First-principles data

Calculations on MnO2 (Pnnm) with PBE+D3(BJ) (remark: not the ground state) yield a total magnetic moment per atom of 1.00 Bohr magnetons per atom.

With revTPSS, we obtain for Ru2GeSi (P4/mmm, #123) (+1% biaxial strain in the (110) plane) a density of states N(E) averaged over approximately E_F ± 0.2 eV of 0.168 states/eV per atom.

With PET-OMAD-S (machine-learned potential), we obtain for In4PAs3 (Pm, #6) an atomic volume of 27.5 A^3/atom.

Experimentally, In2O3 (R-3c) has a band gap of 3.0 eV (corundum type, approximate). Calculations on corundum-type In2O3 with HSE yield a calculated VBM–CBM gap of 2.79 eV.

Calculations on FeCrSiGe (P21) (+1% biaxial strain in the (100) plane) with GGA-PBEsol yield a density of states N(E) averaged over approximately E_F ± 0.2 eV of 0.861 states/eV per atom, a degree of spin polarisation around E_F of -15.94 %, a maximum spin magnetic moment on a single atom of 0.785 μ_B, a strain energy of 2.653 meV atom⁻¹ and a mean in-plane stress σ_∥ (positive = tensile) of 3.731 GPa.

Calculations on IrPtSi2 (P2_1/m, #11) (-3.6% biaxial strain in the (001) plane) with PET-OMat-S (machine-learned potential) yield a strain energy of 45.24 meV atom⁻¹ and a mean in-plane stress σ_∥ (positive = tensile) of -14.10 GPa.

Calculations on Na2Si2O5 (Ccc2) (-0.5% biaxial strain in the (001) plane) with GGA-PBE yield a conduction-band effective mass of 0.51 m_e.

With GGA-PBE, we obtain for a sheet of In2SeS (remark: without LO-TO splitting) a highest-frequency Γ mode without LO–TO splitting of 274 cm^-1.

Calculations on BaLaAuSi3 (Amm2) with GGA-PBE yield a density of states N(E) averaged over approximately E_F ± 0.4 eV of 0.488 states/eV per atom.

With MACE-MPA-0 (machine-learned potential), we obtain for a sheet of RbI a minimum optical phonon frequency ω_min at the Γ point (imaginary modes negative) of 19.90 cm^-1.

Calculations on ScAlAs2 (P4/mmm, #123) with GGA-PBEsol yield a lattice parameter a of 3.763 Å, a c lattice constant of 5.449 Å, a density of 4.774 g cm⁻³, a mean NN distance of 2.661 Å and a shortest Al nearest-neighbor distance of 2.661 Å.

With DFT-LDA, we obtain for Cd3ZnSe4 (P1, #1) (on the lattice of Cd3ZnS4) (remark: doubtful: the cells may differ in a second way, such as a distortion that only some of them made, so their differences needn't come from the stated change) a mean NN distance of 2.412 Å and a mean bond length between the Se site and its 4 nearest neighbours of 2.467 Å.

Calculations on CuBiO2 (P4mm, #99) (at 8 GPa) with GGA-PBEsol yield a ΔV/V of -8.851 %.

Calculations on a sheet of TiSeTe with DFT-LDA yield a work function of 5.44 eV.

Calculations on CoNbSe4 (P-6m2) (-1% biaxial strain in the (0001) plane) with rev-vdW-DF2 yield a density of states N(E) averaged over approximately E_F ± 0.2 eV of 0.735 states/eV per atom, a strain energy of 2.243 meV atom⁻¹ and a mean in-plane stress σ_∥ (positive = tensile) of -1.856 GPa.

Calculations on LaPbAlTiO6 (P4_2/mmc, #131) with GGA-PBEsol yield a calculated VBM–CBM gap of 2.18 eV.

With GGA-PBEsol, we obtain for Sn2GeO3 (P-6m2, #187) an enthalpy of formation of -0.76 eV atom⁻¹.

Calculations on SnHfO4 (P-42_1m, #113) with GGA-PBEsol yield a conduction-band effective mass of 0.39 m_e.

Calculations on CdCu3SnSiO8 (R3m, #160) (-3% biaxial strain in the (0001) plane, other dimensions held) with GGA-PBEsol yield a maximum spin magnetic moment on a single atom of 0.605 μ_B and a mean in-plane stress σ_∥ (positive = tensile) of -11.14 GPa.

With GGA-PBEsol, we obtain for Cd2TeS (P-4m2) a lattice parameter a of 4.353 Å, a c lattice constant of 6.116 Å, a density of 5.510 g cm⁻³ and a mean NN distance of 2.612 Å.

Experimentally, Si3N4 (cubic spinel, Fd-3m) has a band gap of 4.8 eV (powder, soft X-ray absorption and emission spectroscopy). Calculations on willemite-II Si3N4 with HSE06@PBE yield a calculated E_g (direct) of 5.670 eV.

With GGA-PBEsol, we obtain for WTeCrMoSe12 (P4, #75) a density of states N(E) averaged over approximately E_F ± 0.4 eV of 0.276 states/eV per atom.

With EAM (force field), we obtain for TaW2Mo (P2/m, #10) an atomic volume of 16.3 A^3/atom.

Calculations on TiMoN2 (P-6m2, #187) with r²SCAN yield an atomic volume of 9.9 A^3/atom.

Calculations on Ga3AsSb2 (I-4m2, #119) (+3% biaxial strain in the (001) plane) with DFT-LDA yield a calculated VBM–CBM gap of 0.00 eV.

With GGA-PBEsol, we obtain for In2GaAs3 (I-4m2, #119) (-1.2% biaxial strain in the (001) plane) a lattice parameter a of 4.153 Å, a c lattice constant of 18.11 Å, a density of 5.573 g cm⁻³, a mean NN distance of 2.545 Å, a shortest Ga nearest-neighbour distance of 2.481 Å and a d_max from Ga to its first coordination shell of 2.481 Å.

Calculations on WRu3O8 (P2/m) (+3% biaxial strain in the (001) plane) with r²SCAN yield a d_max from O to its first coordination shell of 2.085 Å and an out-of-plane strain ε_⊥ for the (001) orientation of -4.492 %.

Calculations on HfSiCSn (R3m, #160) with rev-vdW-DF2 yield an atomic volume of 17.7 A^3/atom.

As measured, Co (Fm-3m) has a saturation moment per atom of 1.7 μB (close-packed cubic). Calculations on fcc Co with GGA-PBEsol yield a total magnetic moment per atom of 1.61 Bohr magnetons per atom.

Calculations on a sheet of WPCl (+4% biaxial strain in its plane) with PET-OMAD-S (machine-learned potential) (remark: without LO-TO splitting) yield a highest-frequency Γ mode without LO–TO splitting of 374 cm^-1.

Calculations on Bi2FeAlO6 (P4/mmm, #123) with GGA-PBE (remark: doubtful) yield a maximum spin magnetic moment on a single atom of 2.288 μ_B.

With GGA-PBE, we obtain for TiWCo6 (P4/mmm, #123) (+0.75% biaxial strain in the (001) plane) an out-of-plane strain ε_⊥ for the (001) orientation of -0.706 %.